DFT results

Within r2SCAN, orthorhombic Ag1 Fe1 K1 Te2 (Cmme) is found to have a cell volume per atom of 29 Å^3/atom.
Within r2SCAN, KMnCr2S5 (C2/m) is found to have a cell volume per atom of 20 Å^3/atom.
Within r²SCAN+rVV10, monoclinic Br3 Hf2 I1 (Cm) is found to have a cell volume per atom of 27 Å^3/atom.
cubic Ca1 Li1 Sb1 (F4̄3m) was studied in HSE06, where its cell volume per atom equals 25 Å^3/atom.
When CaSO4 (Cmcm) is measured, the volume is 12.76 Å³/atom (diffraction). barite-type CaSO₄ (Pnma) was studied in r2SCAN, where its cell volume per atom equals 12 Å^3/atom.
In the lab, Ba1 Sn2 (P-3m1) shows a volume of 34.65 Å³/atom (293 K, diffraction). hexagonal Ba1 Sn2 (P6₃mc) was studied in r2SCAN, where its cell volume per atom equals 38 Å^3/atom.
Ni9O8Cl2 (R-3m) was studied in r2SCAN, where its cell volume per atom equals 11 Å^3/atom.
rhombohedral Ga1 O3 V1 (R3c) was studied in r²SCAN+U, where its cell volume per atom equals 10 Å^3/atom.